[PBE+U] Eu2AgGa7 (P-4m2, No. 115): lattice constant a = 4.421 angstrom, cell length c = 10.97 angstrom
[rVV10] C16H22Br6F2N2Sn (P-1): lattice constant a = 7.239 angstrom, unit-cell parameter b = 8.115 angstrom, cell length c = 11.04 angstrom, mass density = 2.424 g/cm^3, avg. NN distance rNN = 1.336 angstrom
[DFT (PBEsol)] FeSi-type CrGe, at 6 gigapascals: lattice constant a = 4.651 angstrom, mass density = 8.228 g/cm^3, avg. NN distance rNN = 2.357 angstrom, shortest Cr nearest-neighbour distance = 2.357 angstrom, longest Cr–X distance (X = first-shell neighbor) = 2.853 angstrom, (V − V0)/V0 = -3.118 % [expt.: CrGe (P213) at ambient pressure: a = 4.798 Å]
[DFT (PBEsol)] WO3 (P2_1/c, No. 14): lattice constant a = 5.344 angstrom, unit-cell parameter b = 5.302 angstrom, cell length c = 7.707 angstrom, mass density = 7.053 g/cm^3, avg. NN distance rNN = 1.810 angstrom, β (conventional cell) = 90.63 ° [expt.: WO3 (triclinic, P-1): density = 7.16 g/cm³]
[r2SCAN meta-GGA] TiRh4In3 (I4/mmm, No. 139): lattice constant a = 4.310 angstrom, cell length c = 13.83 angstrom, mass density = 10.39 g/cm^3, avg. NN distance rNN = 2.740 angstrom
[DFT (PBEsol)] Fe3Ge (Fm-3m, No. 225), uniaxially strained by +0.5% along [111]: lattice constant a = 5.639 angstrom, mass density = 8.896 g/cm^3, avg. NN distance rNN = 2.438 angstrom, shortest Ge nearest-neighbour distance = 2.438 angstrom, longest Ge–X distance (X = first-shell neighbor) = 2.452 angstrom, average transverse strain = -0.118 % [expt.: Fe3Ge (Fm-3m): a = 5.77 Å (nanostructure, HAADF-STEM)]
[DFT (PBEsol)] Co6Ga5Ge (Cmmm), no spin: lattice constant a = 4.055 angstrom, unit-cell parameter b = 12.19 angstrom, cell length c = 5.651 angstrom, mass density = 9.216 g/cm^3, avg. NN distance rNN = 2.448 angstrom
[HSE06 hybrid DFT] AlGaP2Te4Se4 (P1): lattice constant a = 6.555 angstrom, unit-cell parameter b = 6.578 angstrom, cell length c = 8.648 angstrom, mass density = 4.417 g/cm^3, avg. NN distance rNN = 2.336 angstrom, shortest Se nearest-neighbour distance = 2.214 angstrom
[DFT (PBEsol)] CrBiTe2 (R-3m, No. 166), at 1.5 gigapascals: lattice constant a = 3.684 angstrom, cell length c = 27.78 angstrom, mass density = 7.876 g/cm^3, avg. NN distance rNN = 2.744 angstrom, shortest Bi nearest-neighbour distance = 3.080 angstrom, longest Bi–X distance (X = first-shell neighbor) = 3.080 angstrom
[DFT (PBEsol)] MnPd6In (P4/mmm, No. 123): lattice constant a = 3.918 angstrom, cell length c = 7.780 angstrom, mass density = 11.24 g/cm^3, avg. NN distance rNN = 2.726 angstrom
[DFT (PBEsol)] Ni5Sn (Cmmm, No. 65): lattice constant a = 3.659 angstrom, unit-cell parameter b = 10.60 angstrom, cell length c = 3.630 angstrom, mass density = 9.723 g/cm^3, avg. NN distance rNN = 2.478 angstrom
[DFT (PBEsol)] LaCu2BiO2Se2 (P4mm): lattice constant a = 3.964 angstrom, cell length c = 8.728 angstrom, mass density = 8.049 g/cm^3, avg. NN distance rNN = 2.397 angstrom